Sn4S5SeTe2 (space group Pm), As_S (site 5 of 5), 1 in 10
functional: HSE06+D3(BJ)
substitution energy E_sub: 1.13 eV

ordered Zr0.625Ti0.375N (space group P2/m), neutral H_i, 32-atom cell
functional: DFT (LDA)
density of states within about 0.4 eV of the Fermi energy: 0.369 states/eV per atom

γ-H4NBr
functional: HSE06+D3
calculated direct gap Eg,dir: 5.666 eV

Cu3Al5 (space group C2/m), (100) surface, 9.2 Å film
functional: MS-PBEl
remark: doubtful
density of states within about 0.2 eV of the Fermi energy: 0.256 states/eV per atom

orthorhombic antimony trisulfide, nanosheet, 2 layers
functional: r²SCAN+D3(BJ)
ionization potential (IP): 5.61 eV

Ir4InSe8 (space group F-43m), (001) slab, 15.9 Å film
functional: DFT (r2SCAN)
work function Φ: 5.28 eV

Cu2ZrS3, Se_S (next to 2 Cu and 2 Zr) in a sheet, 1 in 18
functional: DFT (PBEsol)
ionization potential (IP): 5.27 eV

ordered Ta2W0.5Mo2.5 (space group P4/mmm), (110) slab, 9.0 Å film
functional: EAM (force field)
surface energy per unit area: 2.20 J/m^2

Sr2Au2Al (space group Fdd2), (100) slab, 5.4 Å film
functional: DFT (PBEsol)
work function Φ: 2.93 eV

LaPt4Ni (space group P-31m)
functional: r²SCAN+SOC
density of states within about 0.4 eV of the Fermi energy: 0.714 states/eV per atom

YWN3 (space group C2/c), (001) slab, 11.6 Å film
functional: DFT (PBEsol)
surface energy per unit area: 1.61 J/m^2

Ba2MgF6 (space group I4/mmm)
functional: r²SCAN+SOC
remark: doubtful
hole effective mass (harmonic mean over directions): 2.567 m0

Zr4C2N (space group Cmmm)
functional: optB88-vdW
calculated VBM–CBM gap: 0.00 eV

Pb4GeSe5 (space group I4)
functional: SOGGA
hole effective mass (harmonic mean over directions): 0.412 m0

Si4CSn3 (space group Cm)
functional: DFT (LDA)
volume per atom: 19.7 Å^3/atom

MnGe (space group P6/mmm)
functional: HISS
calculated VBM–CBM gap: 0.00 eV
experimental value: MnGe (P213): band gap = 0 eV (a metal, no gap)